DFT results

Nb6Ta (space group I4/mmm)
functional: r2SCAN
density of electronic states g(E) within roughly 0.2 eV on either side of the Fermi level: 1.469 states/eV per atom

Br6CaRbSb (space group P-31m)
functional: PBEsol
conduction-band effective mass: 1.03 m_e

NiRhTi4 (space group P4/mmm), ε_biax = -2% in the (001) plane
functional: PBEsol
ΔE vs. the undeformed cell: 9.517 meV atom⁻¹
average in-plane stress (tensile positive): -4.700 GPa

AlO6Sr2Ta (space group P4/mmm), initial space group P4/mmm, form 2
functional: PBEsol
heat of formation: -3.09 eV/atom

N (space group P21), pressurized to 4 GPa
functional: vdW-DF-cx
average volume per atom: 15.0 Å^3/atom

Ca2RuO4 (space group Cmce), at 16 GPa
functional: PBEsol
calculated E_gap: 0.00 eV

La3CuZrS7 (space group P63), +1.2% biaxial strain in the (10-10) plane
functional: HSE06
calculated E_gap: 2.84 eV

ilmenite O3SnZn
functional: HSE06
calculated Eg (direct): 3.449 eV
hole effective mass (harmonic mean over directions): 2.632 m_e
lab value: optical gap 3.7 eV (at an unstated temperature, by optical absorption)

Co2PbV (space group Fm-3m)
functional: HSE12s
remark: doubtful
elastic tensor component C13: 68.97 GPa
elastic tensor component C33: 72.46 GPa
elastic tensor component C44: 69.23 GPa

AgAlCo (space group P3m1)
functional: EAM (force field)
remark: without LO-TO splitting
ω_max(Γ): 298 1/cm

MoZn (space group I4/mmm), ε_biax = +2% in the (100) plane
functional: r2SCAN
density of electronic states g(E) within roughly 0.2 eV on either side of the Fermi level: 0.343 states/eV per atom
ΔE vs. the undeformed cell: 11.16 meV atom⁻¹
average in-plane stress (tensile positive): 5.792 GPa

ordered CdSe0.25S0.75 (space group Cmmm)
functional: HSE06
calculated E_gap: 0.76 eV